Computed values

r2SCAN+rVV10 run on orthorhombic LuNiSi3 (Cmmm) finished: speed of sound for longitudinal waves = 6.21 km/s, shear sound velocity = 3.73 km/s, Debye characteristic temperature = 491 K
vdW-DF2 run on Nb2CAs MAX phase (P6_3/mmc) finished: speed of sound for longitudinal waves = 6.41 km/s, shear sound velocity = 3.70 km/s, Debye characteristic temperature = 488 K; vs experiment: Debye temperature = 520 K (211 MAX phase, calorimetric)
vdW-DF3-opt2 run on tetragonal FeGa3 (P4_2/mnm) finished: speed of sound for longitudinal waves = 5.33 km/s, shear sound velocity = 3.13 km/s, Debye characteristic temperature = 409 K; vs experiment: Debye temperature = 382 K (single crystal, calorimetric, T^3 term of heat capacity below 3 K)
vdW-DF2 run on rocksalt PbTe (Fm-3m) finished: speed of sound for longitudinal waves = 2.90 km/s, shear sound velocity = 1.69 km/s, Debye characteristic temperature = 159 K; vs experiment: longitudinal speed of sound = 2900 m/s, or 2.9 km/s (NaCl type), transverse speed of sound = 1610 m/s, or 1.61 km/s (rock-salt, ultrasonic), Debye temperature = 125 K (cubic, single crystal)
optB88-vdW run on body-centered cubic V finished: speed of sound for longitudinal waves = 5.78 km/s, shear sound velocity = 1.77 km/s, Debye characteristic temperature = 227 K; vs experiment: longitudinal speed of sound = 6 km/s (polycrystal, 293 K), transverse speed of sound = 2.77 km/s, Debye temperature = 380 K (compiled low-temperature limit)
RPBE run on cubic Y2O3 (Ia-3) finished: speed of sound for longitudinal waves = 6.58 km/s, shear sound velocity = 3.54 km/s, Debye characteristic temperature = 472 K; vs experiment: longitudinal speed of sound = 6.66 km/s (cubic, polycrystal, 298 K, resonance), transverse speed of sound = 3.609 km/s (cubic, polycrystal, 298 K, resonance), Debye temperature = 460 K (bixbyite)
revPBE+D3 run on rocksalt RbF (Fm-3m) finished: speed of sound for longitudinal waves = 3.33 km/s, shear sound velocity = 1.87 km/s, Debye characteristic temperature = 213 K; vs experiment: longitudinal speed of sound = 3.42 km/s (rock salt, polycrystal), transverse speed of sound = 1.828 km/s (rock salt, 295 K, Hill average of single-crystal constants, ultrasonic pulse), Debye temperature = 228 K
rVV10 run on orthorhombic LaTe3 (Cmcm) finished: speed of sound for longitudinal waves = 3.21 km/s, shear sound velocity = 1.74 km/s, Debye characteristic temperature = 171 K; vs experiment: Debye temperature = 180 K (from the low-temperature heat capacity, on a single crystal)
SCAN run on stibnite Sb2S3 (Pnma) finished: speed of sound for longitudinal waves = 3.14 km/s, shear sound velocity = 1.64 km/s, Debye characteristic temperature = 176 K; vs experiment: Debye temperature = 310 K (orthorhombic)
revPBE run on orthorhombic LaNiC2 (Amm2) finished: speed of sound for longitudinal waves = 5.89 km/s, shear sound velocity = 3.38 km/s, Debye characteristic temperature = 457 K; vs experiment: Debye temperature = 445 K (orthorhombic Amm2, calorimetric, low-temperature specific heat)
r2SCAN+D3 run on monoclinic CrP4 (C2/c) finished: speed of sound for longitudinal waves = 7.34 km/s, shear sound velocity = 4.61 km/s, Debye characteristic temperature = 584 K
revTPSS run on rutile-type CrO2 finished: speed of sound for longitudinal waves = 9.07 km/s, shear sound velocity = 4.86 km/s, Debye characteristic temperature = 748 K
DFT (LDA) run on orthorhombic SmCrO3 (Pnma) finished: speed of sound for longitudinal waves = 6.68 km/s, shear sound velocity = 3.51 km/s, Debye characteristic temperature = 528 K
revPBE run on cubic Ba4Ag3Ge20 (Pm-3n) finished: speed of sound for longitudinal waves = 3.61 km/s, shear sound velocity = 1.84 km/s, Debye characteristic temperature = 209 K; vs experiment: Debye temperature = 240 K (type-I clathrate, diffraction, single-crystal XRD ADPs)
vdW-DF3-opt2 run on tetragonal EuIr2Si2 (I4/mmm) finished: speed of sound for longitudinal waves = 4.95 km/s, shear sound velocity = 2.94 km/s, Debye characteristic temperature = 376 K; vs experiment: Debye temperature = 270 K (single crystal, calorimetric, low-temperature specific heat)
RPBE run on LaNi12B6 (Cmc21) finished: speed of sound for longitudinal waves = 6.29 km/s, shear sound velocity = 3.45 km/s, Debye characteristic temperature = 520 K
revPBE+D3 run on rutile-type NiF2 (remark: D3 may have made this false) finished: speed of sound for longitudinal waves = 5.77 km/s, shear sound velocity = 2.79 km/s, Debye characteristic temperature = 401 K; vs experiment: longitudinal speed of sound = 6.147 km/s (rutile, 300 K, isotropic Hill average from single-crystal elastic constants, ultrasonic pulse), transverse speed of sound = 3.088 km/s (rutile, 300 K, isotropic Hill average from single-crystal elastic constants, ultrasonic pulse), Debye temperature = 459 K (single crystal, from elastic constants)
rVV10 run on β-GaS (P6_3/mmc) finished: speed of sound for longitudinal waves = 4.14 km/s, shear sound velocity = 2.37 km/s, Debye characteristic temperature = 261 K; vs experiment: Debye temperature = 215 K (hexagonal)
AM05 run on ferroelectric LiTaO3 (R3c) finished: speed of sound for longitudinal waves = 5.67 km/s, shear sound velocity = 3.42 km/s, Debye characteristic temperature = 513 K; vs experiment: longitudinal speed of sound = 6.19 km/s (acoustic velocity for backward Brillouin scattering), transverse speed of sound = 3.514 km/s (trigonal, 298 K, Hill average of single-crystal elastic constants), Debye temperature = 527.6 K (trigonal, 298 K, from elastic constants, Hill average of single-crystal elastic constants)
revPBE run on thiospinel CuV2S4 finished: speed of sound for longitudinal waves = 5.70 km/s, shear sound velocity = 2.86 km/s, Debye characteristic temperature = 368 K
vdW-DF-cx run on orpiment (As2S3) finished: speed of sound for longitudinal waves = 3.51 km/s, shear sound velocity = 2.16 km/s, Debye characteristic temperature = 237 K; vs experiment: As2S3 (amorphous): longitudinal speed of sound = 2.6 km/s (298 K), transverse speed of sound = 1.49 km/s (290 K), Debye temperature = 165 K (low-temperature limit)
rev-vdW-DF2 run on face-centered cubic Ni finished: speed of sound for longitudinal waves = 6.13 km/s, shear sound velocity = 3.29 km/s, Debye characteristic temperature = 492 K; vs experiment: longitudinal speed of sound = 5850 m/s, transverse speed of sound = 2990 m/s (polycrystal, unmagnetized), Debye temperature = 450 K (fcc)
MS2 run on huntite-type YAl3(BO3)4 finished: speed of sound for longitudinal waves = 9.26 km/s, shear sound velocity = 4.88 km/s, Debye characteristic temperature = 771 K; vs experiment: Debye temperature = 820 K (calorimetric, approximate, from specific heat at 1.5-25 K)
optB86b-vdW run on hcp Ru (P63/mmc) finished: speed of sound for longitudinal waves = 6.99 km/s, shear sound velocity = 4.07 km/s, Debye characteristic temperature = 563 K; vs experiment: longitudinal speed of sound = 6.78 km/s (single crystal, 295 K), transverse speed of sound = 3668 m/s (polycrystal, 293 K), Debye temperature = 555 K (compiled low-temperature limit)